First-principles data

| formula | symmetry | case | theory | remark | result | observed |
|---|---|---|---|---|---|---|
| Ca₂HfPt₇P₃ (calcium hafnium platinum phosphide) | I4̄m2, #119 | neutral Hf(Ca) defect, 26-atom supercell | r2SCAN+SOC | - | density of states within about 0.4 eV of the Fermi level 0.364 states/eV per atom | - |
| CoPtNi₂Si₅ (cobalt platinum nickel silicide) | P3m1, #156 | As(Si) defect (site 5 of 5), 1-in-20 replacement | r2SCAN+SOC | - | density of states within about 0.4 eV of the Fermi level 0.365 states/eV per atom | - |
| Ca₂Pd₃Si (calcium palladium silicide) | R3̄m, #166 | neutral Ca(Pd) defect, 24-atom supercell | r²SCAN | - | density of states within about 0.4 eV of the Fermi level 0.388 states/eV per atom | - |
| Ca₂Zn₃Ga₄Sn intermetallic | P4̄m2, #115 | neutral V(Zn) defect (8-fold site), 30-atom supercell | MVS | - | density of states within about 0.4 eV of the Fermi level 0.223 states/eV per atom | - |
| Hf₂S₃Se₃Ta | P3m1, #156 | - | r²SCAN | - | density of states within about 0.4 eV of the Fermi level 0.255 states/eV per atom | - |
| PtCu₃Zn₄ intermetallic | Pmma, #51 | Al(Zn) defect (site 2 of 2), 1-in-16 replacement | GGA-PBEsol | - | density of states within about 0.4 eV of the Fermi level 0.296 states/eV per atom | - |
| La₅Pd₅Zn₂ intermetallic | C2/m, #12 | neutral V(La) defect (10-fold site), 36-atom supercell | r2SCAN+SOC | - | density of states within about 0.4 eV of the Fermi level 0.665 states/eV per atom | - |
| BaSrNi₂Pb₆ intermetallic | Amm2, #38 | - | GGA-PBEsol | - | density of states within about 0.4 eV of the Fermi level 0.443 states/eV per atom; highest zone-centre vibration of the computed cell 192.4 cm⁻¹ | - |
| MoS₂TaTe₂ | - | Sc(Ta) defect in a sheet, 1-in-6 replacement | r²SCAN | - | density of states within about 0.4 eV of the Fermi level 0.502 states/eV per atom | - |
| C₃Cr₂N₅Ti₆ | P1, #1 | neutral V(Ti) defect (site 1 of 6), 32-atom supercell | LDA | - | density of states within about 0.4 eV of the Fermi level 0.427 states/eV per atom; spin polarisation near the Fermi level 23.39 %; net spin moment of the cell 7.076 μB; largest spin moment on one atom 1.954 μB | - |
| Nb₇Pt intermetallic | R3̄m, #166 | Pd(Pt) defect, 1-in-4 replacement | r²SCAN | - | density of states within about 0.4 eV of the Fermi level 0.801 states/eV per atom | - |
| Ta₂MoCo₅ intermetallic | Pmmm, #47 | - | MS-B86bl | - | density of states within about 0.4 eV of the Fermi level 0.887 states/eV per atom | - |
| VZn₈ intermetallic | I4/mmm, #139 | - | WC | - | density of states within about 0.4 eV of the Fermi level 0.512 states/eV per atom; spin polarisation near the Fermi level 16.11 %; largest spin moment on one atom 1.055 μB | - |
| 1T-HfTe₂ | P3̄m1, #164 | Ni(Hf) defect, 1-in-9 replacement | rVV10 | - | density of states within about 0.4 eV of the Fermi level 0.370 states/eV per atom | - |
| BaLaSr₂Zn intermetallic | Cmcm, #63 | - | r²SCAN | - | density of states within about 0.4 eV of the Fermi level 1.135 states/eV per atom; energy of mixing from Ba2Sr2Zn and La2Sr2Zn in the I4/mmm structure 33.44 meV/atom | - |
| Mn3Co4Pt | P-4m2 | Ru substituting for Co (site 2 of 3), 1 in 16 | GGA-PBEsol | doubtful | density of states within about 0.4 eV of the Fermi level 1.125 states/eV per atom; spin polarisation near the Fermi level -27.73 %; net spin moment of the cell 8.738 μB; largest spin moment on one atom 2.895 μB | - |
| Sc₂Ti₃Mn₃P₄ (scandium titanium manganese phosphide) | Pmm2, #25 | - | r²SCAN | doubtful | density of states within about 0.4 eV of the Fermi level 0.515 states/eV per atom; spin polarisation near the Fermi level 0.95 %; largest spin moment on one atom 3.757 μB | - |
| YSc₃Cu₄ intermetallic | P4/mmm, #123 | Zr(Sc) defect (site 3 of 3), 1-in-12 replacement | HSE | doubtful: the average over energy may be far from the value at the Fermi level itself, and can even change the other way | density of states within about 0.4 eV of the Fermi level 0.562 states/eV per atom | - |
| Sc4O | C2/c | V substituting for Sc (14-fold site), 1 in 24 | HSE | - | density of states within about 0.4 eV of the Fermi level 0.549 states/eV per atom; spin polarisation near the Fermi level -5.69 %; net spin moment of the cell 3.248 μB; largest spin moment on one atom 2.132 μB | - |
| C₃OTi₄ | Cmmm, #65 | - | TASK | - | density of states within about 0.4 eV of the Fermi level 0.294 states/eV per atom | - |
| Hf3ZrRh2 | P4/mmm | - | GGA-PBEsol | - | density of states within about 0.4 eV of the Fermi level 0.825 states/eV per atom | - |
| La2In | Pnma | - | BLYP | - | density of states within about 0.4 eV of the Fermi level 1.202 states/eV per atom | - |
| ScTe (scandium telluride) | P6₃/mmc, #194 | Sn(Sc) defect, 6.25% Sn-doped | GGA-PBEsol | - | density of states within about 0.4 eV of the Fermi level 0.605 states/eV per atom | - |
| Ta3CrSe8 | P-6m2 | neutral He interstitial, 36-atom cell | rVV10 | not the ground state | density of states within about 0.4 eV of the Fermi level 0.644 states/eV per atom; spin polarisation near the Fermi level 12.02 %; net spin moment of the cell 6.631 μB; largest spin moment on one atom 2.282 μB | - |
| Zr2MnZn | P4/mmm | neutral Mn-on-Zn antisite, 32-atom cell | r2SCAN+SOC | - | density of states within about 0.4 eV of the Fermi level 0.872 states/eV per atom | - |
| Zr₂Si (zirconium silicide) | I4/mcm, #140 | Cu(Si) defect, 1-in-8 replacement | MVS | - | density of states within about 0.4 eV of the Fermi level 0.626 states/eV per atom | - |
| D019 Fe₃Sn | - | - | HSE | - | density of states within about 0.4 eV of the Fermi level 0.337 states/eV per atom; spin polarisation near the Fermi level -33.21 %; largest spin moment on one atom 3.099 μB | ordered moment = 2.27 μB (single crystal, for Fe, 2 K, SQUID saturation magnetisation per Fe) |
| MgRhSb (magnesium rhodium antimonide) | F4̄3m, #216 | - | GGA-PBEsol | - | density of states within about 0.4 eV of the Fermi level 0.583 states/eV per atom | - |
| Ge3BiGaTe6 | Cm | neutral Ge vacancy (site 1 of 3), 33-atom cell | HSE | - | density of states within about 0.4 eV of the Fermi level 0.333 states/eV per atom | - |
| SrTiVO₅ (strontium titanium vanadium oxide) | C2/c, #15 | neutral Vac(V) defect, 32-atom supercell | AM05 | - | density of states within about 0.4 eV of the Fermi level 0.198 states/eV per atom; net spin moment of the cell 0.001 μB; largest spin moment on one atom 0.000 μB | - |
| NaCl-type SeZn | - | - | r²SCAN | - | density of states within about 0.4 eV of the Fermi level 0.316 states/eV per atom | - |
| Sn₃Ge₂ (tin germanide) | Cm, #8 | neutral V(Sn) defect (site 1 of 6), 30-atom supercell | HSE | - | density of states within about 0.4 eV of the Fermi level 0.190 states/eV per atom | - |